Simulation summary

## B2 CuSc
MACE-MPA-0 (machine-learned potential) results
mean atomic volume: 17.3 Å³/atom
measured: volume 17.26 Å³/atom (diffraction)

## AgSi2Ti (P4/nmm, tetragonal)
PET-OMAD-S (machine-learned potential) results
G_VRH: 64.03 GPa
E_Hill: 164.7 GPa
stiffness matrix element C11: 200.0 GPa
stiffness matrix element C12: 143.3 GPa
stiffness matrix element C13: 77.97 GPa
stiffness matrix element C33: 177.9 GPa

## NbCrSi (P-62m), on the lattice of NbReSi
DFT-PBE results
computed electronic band gap: 0.00 eV

## CaFe4O8Zn (R3m, rhombohedral), [1-100] axis strained uniaxially by -4.5%
DFT (LDA) results
remark: doubtful: the cells may differ in a second way, such as a distortion that only some of them made, so their differences needn't come from the stated change
D(E) averaged from about 0.4 eV below to about 0.4 eV above EF: 0.516 states/eV per atom
spin polarization P close to the Fermi level: -25.43 %
largest local magnetic moment (spin contribution): 3.542 Bohr magnetons

## Li3In (Fm-3m)
PBE+D3(BJ) results
D(E) averaged from about 0.2 eV below to about 0.2 eV above EF: 0.382 states/eV per atom
⟨vF⟩: 8.690 10⁵ m/s

## sodium lanthanum titanate (NaLaTi2O6) (Amm2, orthorhombic), [010]–[001] shear strain: +1.8%
AM05 results
remark: doubtful
directionally averaged hole effective mass (harmonic mean): 1.300 m_e

## Ni (Fm-3m)
DFT (LDA) results
stiffness matrix element C11: 355.2 GPa
stiffness matrix element C12: 211.7 GPa
stiffness matrix element C44: 157.7 GPa
VRH Poisson's ratio: 0.307
vL (polycrystal): 6.534 km s⁻¹
transverse sound velocity vt of the polycrystalline aggregate: 3.448 km s⁻¹
measured: C11 250.8 GPa (fcc, single crystal, 300 K, adiabatic), C12 147.3 GPa (fcc), C44 118.5 GPa (single crystal, 298 K, demagnetised), Poisson's ratio 0.3 (annealed), longitudinal speed of sound 5.63 km/s (polycrystal, 293 K), transverse speed of sound 2960 m/s (from measured elastic properties)

## cubic AlPt3
optB88-vdW results
min. optical phonon freq. at Γ (imag. as negative): 89.49 cm⁻¹

## ordered Sn0.75Si0.25O2 (Cmmm, orthorhombic), at a pressure of 20 GPa
DFT-HSE06 results
computed electronic band gap: 3.84 eV

## Li2NbOsO6 (R-3)
rSCAN results
magnetic moment: 0.30 μB per atom

## CaPbZrTiO6 (Pmm2)
DFT-PBE results
remark: doubtful: it includes the strain energy of another functional's geometry
E_form: -2.76 eV/atom

## Mg4P2Se (P4/mmm)
PET-OMat-S (machine-learned potential) results
remark: without LO-TO splitting
highest optical phonon frequency at Γ: 315 cm⁻¹

## Al3C3Sc (P63/mmc, hexagonal), (0001)-plane biaxial strain: +0.75%
DFT-r2SCAN results
min. optical phonon freq. at Γ (imag. as negative): 34.75 cm⁻¹

## sodium bismuth sulfide (NaBiS2) (R-3m, rhombohedral)
DFT-PBEsol results
mean atomic volume: 23.4 Å³/atom

## W3MoSe4Te4 (Pmm2)
PET-OMat-S+D3(BJ) (machine-learned potential) results
remark: without LO-TO splitting
highest optical phonon frequency at Γ: 311 cm⁻¹

## LuO3Y (R-3c, rhombohedral)
DFT-PBEsol results
remark: without LO-TO splitting
highest optical phonon frequency at Γ: 652 cm⁻¹